Calculated properties

tetragonal UTl4O5 in I4/m
functional: r²SCAN
bulk-to-shear modulus ratio: 2.07
longitudinal wave velocity: 2.66 km s⁻¹
transverse wave speed cT: 1.44 km s⁻¹
mean sound velocity vm: 1.61 km s⁻¹
Debye temperature: 177 K
minimum lattice thermal conductivity: 0.42 W/(m·K)

orthorhombic VRb2F6 in Immm
functional: r2SCAN+U
E_f: -3.16 eV per atom

trigonal CrMnNaF6 in P321
functional: r2SCAN+U
shear modulus μ: 22.3 GPa
modulus of elasticity: 59.3 GPa
Poisson coefficient: 0.33
ρ_calc: 3.49 g/cc
bulk modulus B: 57.0 GPa
universal elastic anisotropy index: 0.46
experiment: density = 3.52 g/cm³ (single crystal)

tetragonal ordered SrAu2Ga0.5Al1.5 in P-4m2
functional: r²SCAN
E_f: -0.68 eV per atom

monoclinic V2LiO2F3 in Cc
functional: HSE
maximum absolute site-projected moment within V spheres: 1.53 μB

orthorhombic ScLa3Se4 in Cmmm
functional: r2SCAN+rVV10
plasma energy: 4.69 eV
vF,rms: 5.93 ×10⁵ m/s
ρ·λ: 14.3 ×10⁻¹⁶ Ω m²
plasma frequency along the direction where it is lowest: 4.53 eV
maximum Drude plasma frequency: 4.79 eV
ρλ product along the best axis: 13.6 ×10⁻¹⁶ Ω m²

TaMoC in P4/nmm
functional: r²SCAN
remark: metallic, and in good metals electrons carry most of the heat
electronic thermal conductivity from the Wiedemann–Franz law at 300 K: 22 W/(m·K)
bulk-to-shear modulus ratio: 1.80
longitudinal wave velocity: 6.38 km s⁻¹
transverse wave speed cT: 3.60 km s⁻¹
mean sound velocity vm: 4.01 km s⁻¹
Debye temperature: 510 K
minimum lattice thermal conductivity: 1.4 W/(m·K)

La2IrIn in Cmcm
functional: r²SCAN
D(EF): 0.60 per eV per atom

BaAg2BiAs in P4/nmm
functional: r2SCAN+rVV10
computed energy band gap: 0.00 eV

Eu2Os3B5 in C2
functional: r²SCAN
electric field gradient Vzz at Eu: -14.4 ×10²¹ V/m²
asymmetry parameter of the electric field gradient at Eu: 0.33
Eu NQCC (absolute value): 313 MHz
highest Eu NQR frequency: 92.1 MHz

tetragonal AuTa8 in I4/mmm
functional: r²SCAN
Ta 5d PDOS per atom integrated over occupied states: 4.0
occupied Ta 5d band centre relative to EF: -1.93 eV
Au 5d PDOS per atom integrated over occupied states: 9.4
occupied Au 5d band centre relative to EF: -5.74 eV

orthorhombic Zn2Pd2Ba in Fddd
functional: r²SCAN
interband contribution to ε2 at 3 eV: 7.7
interband contribution to ε2 at 5 eV: 4.2

tetragonal Rh4MgY5 in P4/mmm
functional: r²SCAN
PDOS(EF) of yttrium 4d orbitals per eV per atom of Y: 0.49
PDOS(EF) of rhodium 4d orbitals per eV per atom of Rh: 0.47

monoclinic NiF3 in P2/m
functional: r2SCAN+U+rVV10 shifted to the HSE06 gap
long-wavelength refractive index: 1.45
ε∞: 2.10
index of refraction n for 589 nm light: 1.46
Δn (long-wavelength limit): 0.134
optical birefringence at 589 nm: 0.139
Vd: 74

Sr4BiP2 in I-42d
functional: r2SCAN+rVV10
400–700 nm absorption cross section per volume of a sphere in water in the small-particle limit: 5.2 μm²/μm³
700–1350 nm absorption cross section per volume of a sphere in water in the small-particle limit: 12 μm²/μm³

Sc4SnBiO in Cmcm
functional: r²SCAN
V/N: 20.6 Å³ per atom

orthorhombic Sn3Zn2Ba3 in Cmcm
functional: r²SCAN
N(EF) with SOC: 0.51 per eV per atom

Eu2In in Pnma
functional: r²SCAN
net magnetic moment μ: 0.00 μ_B/atom
experiment: net moment = 4.8 μB/atom (a lower bound, at 5 K, by magnetisation in high fields, on a polycrystal)

rhombohedral Zn7Pd2Ca3 in R-3m
functional: r²SCAN
plasma energy: 4.10 eV
vF,rms: 4.95 ×10⁵ m/s
ρ·λ: 16.4 ×10⁻¹⁶ Ω m²
plasma frequency along the direction where it is lowest: 3.97 eV
maximum Drude plasma frequency: 4.35 eV
ρλ product along the best axis: 14.7 ×10⁻¹⁶ Ω m²

cubic BiRh2Sc in Fm-3m
functional: r²SCAN
real relative permittivity (n² − k²) at 633 nm: 6.1
optical dielectric constant (imaginary part, 633 nm): 16

tetragonal IrRh4 in I4/m
functional: r²SCAN
N(EF) with SOC: 1.19 per eV per atom
SOC-corrected cohesive energy: 5.51 eV per atom

trigonal Sr2BaAs2 in P-3m1
functional: r2SCAN+rVV10
computed direct band gap deformation potential ∂Eg,dir/∂ln V: -0.37 eV
bulk modulus B: 29.9 GPa

tetragonal Zn2Ir2Ba in I4/mmm
functional: r²SCAN
V/N: 20.1 Å³ per atom

CoRuP in Pnma
functional: r²SCAN
ρλ product along the least favorable axis: 26.4 ×10⁻¹⁶ Ω m²
current spin polarisation P: 46 %